Simulation summary

trigonal ordered ZrS$_{0.5}$Se$_{1.5}$ (space group P3m1, No. 156) was studied in rSCAN (remark: doubtful), where its density of states within about 0.2 eV of the Fermi level equals 0.113 states/eV per atom. rhombohedral chromium(III) telluride (Cr$_{2}$Te$_{3}$) (space group R$\bar{3}$, No. 148) was studied in WC, where its density of states within about 0.2 eV of the Fermi level equals 0.286 states/eV per atom, its spin polarisation near the Fermi level equals 49.41 % and its largest spin moment on one atom equals 2.667 μB. Experimentally, Cr2Te3 (P-31c) has an ordered moment of 2.78 μB (for Cr, the largest of three Cr sites, by neutron scattering, on a single crystal).